{"compound": "SrRuO3", "space_group": "I4/mcm", "method": "PBEsol", "volume [Å³ per atom]": 11.9, "measured": "SrRuO3 (Pnma): volume = 12.08 Å³/atom (diffraction)"}
{"compound": "HgCd4TeSe4", "space_group": "No. 8", "method": "PBEsol", "formation energy [eV per atom]": -0.44}
{"compound": "MgNiF4", "space_group": "Cmmm", "system": "(100) surface, 9.9 Å film", "method": "MACE-MPA-0 (machine-learned potential)", "surface energy [J/m²]": 0.79}
{"compound": "intermetallic AgAl3", "system": "film with its surfaces parallel to the (010) planes, about 12 Å thick ({110} on the underlying cubic axes)", "method": "PW91", "computed band gap [eV]": 0.00}
{"compound": "(001)-oriented titanium(IV) oxide-II surface", "space_group": "No. 60", "system": "7.3 Å film", "method": "LDA", "electron affinity [eV]": 4.78, "measured": "TiO2 (phase not stated): electron affinity = 3.9 eV"}
{"compound": "L10 MnGa", "space_group": "P4/mmm", "system": "Mo substituting for Mn, under +1.5% of biaxial strain in the (001) plane, 25% Mo", "method": "PBE", "density of states within about 0.4 eV of the Fermi level [states/eV per atom]": 0.532, "spin polarisation near the Fermi level [%]": -16.45, "net spin moment of the cell [μB]": 8.992, "largest spin moment on one atom [μB]": 2.870}
{"compound": "manganese iron gallium arsenide MnFeGaAs", "space_group": "No. 4", "system": "(001) slab, 14.0 Å film", "method": "PBEsol", "magnetic moment [μB per atom]": 0.94}
{"compound": "(010)-oriented AlGa3P3As surface", "space_group": "No. 8", "system": "3.9 Å film", "method": "LDA", "electron affinity [eV]": 3.97}
{"compound": "Mo2S2SeTe", "space_group": "No. 156", "method": "r²SCAN+rVV10", "computed widest gap near the Fermi level [eV]": 0.471, "computed gap between filled and empty levels [eV]": 0.471}
{"compound": "MoWSTe3", "space_group": "No. 44", "method": "rev-vdW-DF2", "formation energy [eV per atom]": -0.32}
{"compound": "anhydrite (anhydrous calcium sulfate)", "system": "(100) slab, 7.0 Å film", "method": "HSE06@PBE", "ionization energy [eV]": 8.77}
{"compound": "ZnCdGaAl3O8", "space_group": "R3m", "system": "neutral Cd-on-Al antisite, 28-atom cell", "method": "PBEsol", "remark": "doubtful", "net spin moment of the cell [μB]": 0.107, "largest spin moment on one atom [μB]": 0.016}
{"compound": "LiCl", "space_group": "P63mc", "method": "PET-MAD-S 1.6 (machine-learned potential)", "volume [Å³ per atom]": 20.5, "measured": "LiCl (Fm-3m): volume = 17.00 Å³/atom (diffraction)"}
{"compound": "Mo3Te2Se4", "system": "ultrathin sheet", "method": "PBE0@PBE", "electron affinity [eV]": 3.13}
{"compound": "LiSnCl3 (lithium trichlorostannate)", "space_group": "No. 161", "system": "neutral Li_{Sn} center, 30-atom cell", "method": "PBE", "remark": "doubtful", "net spin moment of the cell [μB]": 1, "largest spin moment on one atom [μB]": 0.303}
{"compound": "SnSi4C5", "space_group": "P3m1", "system": "B substituting for C (site 4 of 5), 1 in 15", "method": "PBEsol", "remark": "doubtful: it includes the strain energy of another functional's geometry", "substitution energy [eV]": 1.55}
{"compound": "intermetallic Ta7Nb", "space_group": "No. 229", "system": "neutral V_{Nb} center, 32-atom cell", "method": "PBE", "density of states within about 0.4 eV of the Fermi level [states/eV per atom]": 1.236}
{"compound": "Sc2InN3", "space_group": "Immm", "system": "(001) surface, 9.7 Å film", "method": "PET-OMAD-S (machine-learned potential)", "surface energy [J/m²]": 2.66}
{"compound": "In2Al4As5P", "space_group": "No. 8", "method": "PBE", "longitudinal speed of sound in a polycrystal [km/s]": 5.158, "transverse speed of sound in a polycrystal [km/s]": 2.931, "elastic Debye temperature [K]": 332.6}
{"compound": "(0001)-oriented intermetallic ZnAg3 surface", "space_group": "No. 194", "system": "9.3 Å film", "method": "PBEsol", "work function [eV]": 4.72}
{"compound": "rock-salt RbBr", "space_group": "Fm-3m", "system": "neutral Rb vacancy, 32-atom cell, Br-rich", "method": "PBEsol", "remark": "doubtful", "formation energy [eV]": 1.14}
{"compound": "zinc-blende SnC", "space_group": "F-43m", "system": "Al substituting for Sn, 1 in 16", "method": "r²SCAN", "lattice constant a [Å]": 5.023, "mean distance from the doped site to its 4 nearest neighbours [Å]": 2.053, "change in volume per atom [%]": -1.648}
{"compound": "linzhiite (iron disilicide)", "system": "neutral B_{i} center, 24-atom cell", "method": "r²SCAN", "remark": "doubtful", "net spin moment of the cell [μB]": 2.544}
{"compound": "TiP-type zirconium monoarsenide", "method": "LDA", "remark": "doubtful: it includes the strain energy of another functional's geometry", "formation energy [eV per atom]": -1.28}